According to GGA-PBE, Zr3Si5C4Ge4 (space group Pm) (remark: doubtful: it includes the strain energy of another functional's geometry) has a formation enthalpy of -0.02 eV per atom.

According to HSE06+D3(BJ), orthorhombic PbSrSiGeO₆ (space group Pmmm) (+3% biaxial strain in the (001) plane) (remark: doubtful: the step to a band edge, which was taken from another method's bands, may not hold here) has a theoretical bandgap energy of 1.19 eV.

At the GGA-PBEsol level, Zn5S3Te2 (space group C2) (+3% uniaxial strain along [010]) shows a distance from S to its farthest first-shell neighbor of 2.373 Å and an avg. transverse strain εT of -1.063 %.

At the HSE03 level, trigonal InKBr₂ (space group P-3m1) shows a theoretical minimum direct band gap of 3.332 eV.

According to GGA-PBEsol, HfWO4 (space group Pc) (+3% uniaxial strain along [001]) has a distance from W to its farthest first-shell neighbor of 2.184 Å.

In experiments on SrWO4 (scheelite type, I41/a) at ambient pressure, a = 5.4, c = 11.91 Å. In experiments on SrWO4 (tetragonal, I41/a) at ambient pressure, the density is 6.372 g/cm³ (X-ray). At the GGA-PBEsol level, scheelite strontium tungstate (space group I4₁/a) (at 10 GPa) shows a lattice parameter a of 5.253 Å, a unit cell dimension c of 11.25 Å, a ρ of 7.181 g/cm3, an average nearest-neighbor distance of 1.891 Å, a shortest O–X distance (X in the first shell) of 1.779 Å and a distance from O to its farthest first-shell neighbor of 1.779 Å.

At the MACE-MPA-0 (machine-learned potential) level, Sr2ZrRuO6 (space group P4/mbm) (-1% uniaxial strain along [110]) shows a mean atomic volume of 13.4 Å³/atom.

According to r2SCAN0, tetragonal GeSi₂N₄ (space group I-42d) has a theoretical minimum direct band gap of 5.779 eV.

At the GGA-PBEsol level, hexagonal ReNbSi (space group P-62m) shows an electronic DOS in a window of about ±0.2 eV centered on the Fermi energy of 0.693 states/eV per atom.

At the PET-OMAD-S+D3(BJ) (machine-learned potential) level, orthorhombic Ni₃Cs₂P₂I₂ (space group Fmm2) (remark: doubtful: it relaxed to a cell whose proportions differ from the given one's by over 8%) shows a mean atomic volume of 25.4 Å³/atom.

In the lab, unstrained Al7Au3Lu (R-3c) shows a volume of 17.52 Å³/atom (diffraction). At the r²SCAN level, rhombohedral Al₇Au₃Lu (space group R-3c) (+1% uniaxial strain along [11-20]) shows a mean atomic volume of 17.7 Å³/atom.

At the PET-OMat-S (machine-learned potential) level, SnWO5 (space group Cc) (-2% uniaxial strain along [010]) shows a mean atomic volume of 12.5 Å³/atom.